Calculated properties

Task: estimate the DFT-HSE06 result for orthorhombic KBa2UO5 (space group Immm).
Answer: largest unsigned sphere-projected magnetic moment among uranium sites 0.88 μB

Task: estimate the DFT-HSE06 result for GaCrGeO6 (space group P42nm).
Answer: largest unsigned sphere-projected magnetic moment among chromium sites 1.10 μB

Task: estimate the DFT-HSE06 result for tetragonal BaCoRhGe2 (space group I-4m2).
Answer: largest unsigned sphere-projected magnetic moment among cobalt sites 1.65 μB

Q: What does DFT-HSE06 give for tetragonal NaBiMoReO8 (space group I-4)?
A: The largest unsigned sphere-projected magnetic moment among rhenium sites is 0.33 μB.

Q: What does DFT-HSE06 give for triclinic Rb2AuBr2Cl2 (space group P-1)?
A: The largest unsigned sphere-projected magnetic moment among gold sites is 0.41 μB and the largest unsigned sphere-projected magnetic moment among bromine sites is 0.11 μB.

Task: estimate the DFT-HSE06 result for monoclinic Na3Tl2NiO6 (space group C2/m).
Answer: largest unsigned sphere-projected magnetic moment among nickel sites 0.95 μB

Task: estimate the DFT-HSE06 result for orthorhombic copper sulfate (space group Pban).
Answer: largest unsigned sphere-projected magnetic moment among copper sites 0.78 μB
Experimentally, CuSO4 (Pnma) has an ordered moment of 1 μB (for Cu, roughly, by neutron diffraction).

Q: What does DFT-HSE06 give for monoclinic TiNbO4 (space group Cm)?
A: The largest unsigned sphere-projected magnetic moment among titanium sites is 0.60 μB.